trigonal lanthanum scandate (P3m1, No. 156), with the lattice vectors of LaLuO3 by DFT-LDA -> theoretical lowest direct bandgap 3.650 eV [experimental value: unstrained LaScO3 (Pnma): band gap 6.0 eV (onset of optical conductivity)]
tetragonal CoFePt3Ni3 (P-4m2, No. 115) by PET-OMat-S (machine-learned potential) -> lowest zone-center optical phonon frequency (negative if imaginary) 85.92 cm^-1
rhombohedral B6N5As (R32, No. 155) by DFT-LDA (remark: doubtful: it includes the strain energy of another functional's geometry) -> ΔE_f -1.0 eV/atom
trigonal TaMo2ReS8 (P3m1, No. 156) by PBE+D3(BJ) -> density of electronic states g(E) within roughly 0.4 eV on either side of the Fermi level 0.368 states/eV per atom, spin polarization ratio near the Fermi energy 9.93 %, maximum spin magnetic moment on a single atom 0.355 μB
hexagonal TaW4C5 (P-6m2, No. 187), (0001) biaxial strain, ε = +4.5% by DFT (PBE) -> density of electronic states g(E) within roughly 0.2 eV on either side of the Fermi level 0.288 states/eV per atom
trigonal ordered In0.5Ga0.5Sb (P3m1, No. 156) by DFT (PBEsol) (remark: doubtful: it includes the strain energy of another functional's geometry) -> ΔE_f -0.1 eV/atom
alpha-LFP by MACE-MPA-0 (machine-learned potential) (remark: not the ground state) -> average volume per atom 11 Å³ per atom [experimental value: volume 10.40 Å³/atom (293 K, diffraction)]
orthorhombic GeSi2O6 (C222, No. 21), +1% [001] uniaxial strain by DFT (PBEsol) -> d_max from O to its first coordination shell 1.732 angstrom, average strain perpendicular to the loading direction -0.429 %
NbSnC2 (P-4m2) by DFT (PBEsol) -> theoretical density 6.465 g/cm³, average nearest-neighbor distance 2.112 angstrom, lattice parameter a 3.485 angstrom, c-axis lattice parameter 4.983 angstrom, average distance from the Nb site to its 4 nearest neighbors 2.081 angstrom
rock-salt BaS (Fm-3m), +2% uniaxial strain along [110] by PET-OMAD-S (machine-learned potential) -> strain energy 1.978 meV per atom, axial stress under uniaxial loading (tensile positive) 1.005 GPa
orthorhombic ordered Sc0.8Ga0.2N (Immm, No. 71), with the lattice vectors of Sc4InN5 by r2SCAN+rVV10 -> orientationally averaged effective hole mass (harmonic average) 0.414 m_e
wurtzite gallium(III) nitride (P6_3mc, No. 186), (0001) biaxial strain, ε = +2% by DFT-LDA -> strain energy 11.88 meV per atom, average of the two in-plane principal stresses (tension taken as positive) 8.455 GPa
tetragonal SnZnO2 (P4mm, No. 99) by PBEsol+D3(BJ) (remark: doubtful) -> orientationally averaged effective hole mass (harmonic average) 1.073 m_e
rhombohedral CoBi2GeO6 (R3, No. 146) by DFT (r2SCAN) -> magnetic moment per atom 0.3 Bohr magnetons per atom
K2PtSi2 (P-3m1) by WC -> average volume per atom 37 Å³ per atom
monoclinic TiSnS2Se2 (C2/m, No. 12), +3% [010] uniaxial strain by PBE+D3(BJ) -> average volume per atom 22 Å³ per atom
rock-salt lead(II) selenide by DFT-LDA -> theoretical density 8.626 g/cm³, average nearest-neighbor distance 3.020 angstrom, lattice parameter a 6.040 angstrom, average distance from the Se site to its 6 nearest neighbors 3.020 angstrom [experimental value: density 8.15 g/cm³ (cubic), a = 6.15 Å (300 K)]
rhombohedral CoMnO3 (R-3, No. 148), [0001] axis strained by +3%, remaining dimensions unchanged by DFT (PBEsol) -> magnetic moment per atom 0.0 Bohr magnetons per atom [experimental value: unstrained CoMnO3 (ilmenite, R-3): saturation moment per atom 0.144 μB (extrapolated to 0 K and infinite field)]
ZrVN2 (P-3m1) by WC (remark: doubtful) -> average volume per atom 11 Å³ per atom
m-zirconium dioxide, (001) biaxial strain, ε = -1.5% by HSE06@PBE -> theoretical bandgap 5.7 eV [experimental value: unstrained ZrO2 (monoclinic, P21/c): band gap 5.83 eV (direct)]
AgCuAl4 (P4/mmm) by MACE-MPA-0 (machine-learned potential) -> B_0 73 GPa
tetragonal ordered PbS0.5Se0.5 (P4/mmm, No. 123), (001) biaxial strain, ε = +1.2% by DFT (PBE) -> theoretical bandgap 0.4 eV [experimental value: unstrained PbS0.5Se0.5 (alloy, Fm-3m): band gap 0.33 eV (300 K)]
orthorhombic ordered Ge1.5Si1.5N4 (Imm2, No. 44) by mBJ -> effective mass of electrons 0.39 m_e
SrNiGeO4 (Pnma) by PBE+U -> maximum spin magnetic moment on a single atom 1.790 μB